HSE06+D3 run on CO₂ (space group P4₂/mnm, No. 136), at p = 1.5 GPa finished: cell volume per atom = 13.2 A^3/atom [observed: CO2 (Pa-3) at ambient pressure: volume 14.82 Å³/atom (150 K, diffraction)]